Computed values

According to PBEsol on HSE06 bands with spin–orbit coupling, NaAlS$_2$ (P$\bar{3}$m1, #164) has an isotropically averaged electron mobility μ$_e$ at 300 K of 50.50 cm²/(V s), an ab-plane electron mobility μ$_e$ at T = 300 K of 72.30 cm²/(V s) and a c-axis component of the electron mobility tensor at 300 K of 6.895 cm²/(V s). At the PBEsol level, Sc$_2$PdRh (P4/mmm, #123) shows an average volume per atom of 16.8 Å³ per atom. At the PBEsol level, GaAl$_3$N$_4$ (P$\bar{4}$m2, #115) (-1% biaxial strain in the (100) plane) shows a theoretical electronic band gap of 3.09 eV. As measured, Al0.75Ga0.25N (alloy, wurtzite, P63mc) has a band gap of 5.25 eV (film, 300 K, deep-UV photoluminescence). According to PET-MAD-S 1.6 (machine-learned potential), Sn$_2$Cd$_3$S$_2$Te$_3$ (R$\bar{3}$m, #166) (remark: doubtful: the cell's symmetry or starting geometry may have kept it from a lower structure) has an average volume per atom of 26.5 Å³ per atom. According to r2SCAN, Ca$_3$MgRh$_4$N$_4$ (I$\bar{4}$2m, #121) has a formation energy per atom of -0.60 eV per atom. According to PBEsol+D3, MgCdSSe (R3m, #160) (-0.75% biaxial strain in the (0001) plane) has an average volume per atom of 24.4 Å³ per atom. At the HSE06 level, Rb$_4$H$_4$TeS$_3$ (Cm, #8) shows an average volume per atom of 26.7 Å³ per atom. At the MACE-MPA-0 (machine-learned potential) level, NaBeSb (P6$_3$/mmc, #194) shows a formation energy per atom of -0.18 eV per atom. At the BEEF-vdW level, Ag$_2$CdGeS$_3$Se (Cm, #8) shows an average volume per atom of 25.2 Å³ per atom. According to LDA, MnNi$_3$S$_4$ (P$\bar{4}$3m, #215) (-2.25% biaxial strain in the (110) plane, other dimensions held) has a near-Fermi-level density of states (DOS, window half-width ≈ 0.2 eV) of 0.542 states/eV per atom. According to PBEsol, PtCo$_3$Si$_4$ (R3, #146) has a formation energy per atom of -0.62 eV per atom. According to HSE06, Li2TaNbO6 (Amm2) has a theoretical electronic band gap of 5.04 eV.